Simulation summary

We ran r2SCAN on cubic calcium tin sulfide Ca2SnS4 (space group No. 227) and found that its high-frequency dielectric constant ε_∞ (r2SCAN) is 5.16.
We ran r2SCAN on tetragonal intermetallic Mn2CoPt (space group No. 123) and found that its bulk modulus B_0 is 175 GPa.
When rhombohedral lanthanum bismuth iron oxide LaBiFe2O6 (space group No. 146) is calculated with HSE06, the calculated VBM–CBM gap is 3.29 eV. When LaBiFe2O6 (orthorhombic perovskite, Pnma) is measured, the band gap is 2.17 eV (ceramic, UV-Vis-NIR diffuse reflectance).
We ran r²SCAN+U on orthorhombic molybdenum oxide Mo2O5 (space group No. 52) and found that its volume is 19.5 A^3/atom.
When tetragonal chromium zirconium oxide CrZrO4 (space group No. 109) is calculated with r2SCAN, the volume is 11.1 A^3/atom.
We ran a study of an altermagnet's splitting in HSE06 (with r²SCAN+U's k-mesh correction) on CuBeO2 (space group P42/mmc) (remark: from a coarse k-mesh) and found that its HSE06-calculated average altermagnetic (AM) splitting of opposite-spin bands is 0.248 eV.
We ran r²SCAN+U on orthorhombic yttrium chromium niobium oxide YCrNbO6 (space group No. 33) and found that its calculated density is 5.31 g/cm³ and its decomposition energy ΔE_d (compound minus competing phases) is 59 meV per atom.
We ran r2SCAN on trigonal intermetallic MnCoGa (space group No. 164) and found that its E(lowest collinear) − E(spin spiral) is 0.0 meV per magnetic atom, its spin-spiral rotation angle per unit length is 0 ° per nm and its angle away from parallel or antiparallel alignment for the spiral's nearest rotating spins is 0.00 °.
When orthorhombic calcium cadmium chloride CaCd2Cl6 (space group No. 58) is calculated with HSE06, the calculated VBM–CBM gap is 4.71 eV.
We ran r2SCAN on FeO3 (space group Im-3) and found that its volume is 9.8 A^3/atom.
We ran r2SCAN on SrFe2OS2 (space group Pmmn) and found that its volume is 18.7 A^3/atom.
We ran r2SCAN on orthorhombic titanium sulfide Ti2S (space group No. 58) and found that its formation enthalpy is -1.21 eV per atom.
When triclinic lead scandium fluoride PbScF7 (space group No. 2) is calculated with r2SCAN, the bulk modulus B_0 is 31 GPa.
We ran r2SCAN on the (013) facet of orthorhombic intermetallic Cs2Au3 (space group No. 71) and found that its surface energy is 0.34 J m-2.
When monoclinic ZnCs2SiS4 (space group No. 5) is calculated with r2SCAN, the shear modulus is 8 GPa and the Young's modulus (Y) is 20 GPa.
When cubic lithium tantalum manganese hydride LiTaMnH6 (space group No. 216) is calculated with r2SCAN, the calculated density is 7.07 g/cm³, the decomposition energy ΔE_d (compound minus competing phases) is 54 meV per atom, the cohesive energy of the solid is 3.12 eV per atom and the electronic DOS g(E_F) is 0.29 per eV per atom.
When orthorhombic magnesium titanium oxide MgTi2O4 (space group No. 44) is calculated with r²SCAN+U, the formation enthalpy is -3.01 eV per atom.
When orthorhombic barium hafnium tin telluride BaHfSnTe5 (space group No. 26) is calculated with r2SCAN, the calculated density is 6.10 g/cm³, the decomposition energy ΔE_d (compound minus competing phases) is 91 meV per atom and the cohesive energy of the solid is 3.78 eV per atom.
We ran r2SCAN on cubic intermetallic Th2IrCd (space group No. 225) and found that its volume is 25.1 A^3/atom.
When the (118) facet of tetragonal manganese iron iridium boride MnFe2IrB2 (space group No. 109) is calculated with r2SCAN, the surface energy is 2.57 J m-2.
We ran r2SCAN on cubic LiRb7Ge6Si2 (space group No. 205) and found that its calculated density is 3.28 g/cm³, its decomposition energy ΔE_d (compound minus competing phases) is -12 meV per atom and its cohesive energy of the solid is 2.73 eV per atom.
When double perovskite RuYbSr2O6 is calculated with r2SCAN, the calculated density is 6.76 g/cm³, the decomposition energy ΔE_d (compound minus competing phases) is -37 meV per atom and the cohesive energy of the solid is 5.54 eV per atom.
When tetragonal MnTlCs2Br3Cl3 (space group No. 139) is calculated with HSE06, the formation enthalpy is -1.51 eV per atom.
When rhombohedral beryllium nickel hafnium sulfide BeNiHfS4 (space group No. 166) is calculated with r²SCAN+rVV10, the volume is 18.6 A^3/atom.
We ran r2SCAN on Sc4ZrN2 (space group C2/m) and found that its formation enthalpy is -1.24 eV per atom.
We ran r2SCAN on NbCrC2 (space group R-3m) and found that its bulk modulus B_0 is 264 GPa.
When orthorhombic manganese aluminum vanadium oxide Mn6AlVO16 (space group No. 69) is calculated with r²SCAN+U, the calculated density is 4.96 g/cm³ and the decomposition energy ΔE_d (compound minus competing phases) is 23 meV per atom.
We ran r²SCAN+rVV10 on monoclinic cobalt manganese sulfide CoMn2S3 (space group No. 5) and found that its net magnetic moment μ is 0.33 μB per atom.
We ran r²SCAN+rVV10 on orthorhombic silver cobalt sulfide Ag4CoS3 (space group No. 29) and found that its formation enthalpy is -0.21 eV per atom.
When the (113) facet of tetragonal intermetallic Zr2IrPd5 (space group No. 123) is calculated with r2SCAN, the surface energy is 2.12 J m-2.
We ran an optimally tuned hybrid (PBE-based, with a spin-orbit correction) on cubic barium oxide BaO (space group No. 216) and found that its calculated difference between the minimum direct gap and the fundamental gap with the optimally tuned hybrid functional is 1.34 eV.
We ran r²SCAN+rVV10 on NaZnIn3Bi4 (space group P-43m) and found that its calculated density is 7.03 g/cm³, its decomposition energy ΔE_d (compound minus competing phases) is 15 meV per atom, its cohesive energy of the solid is 2.43 eV per atom and its electronic DOS g(E_F) is 0.01 per eV per atom.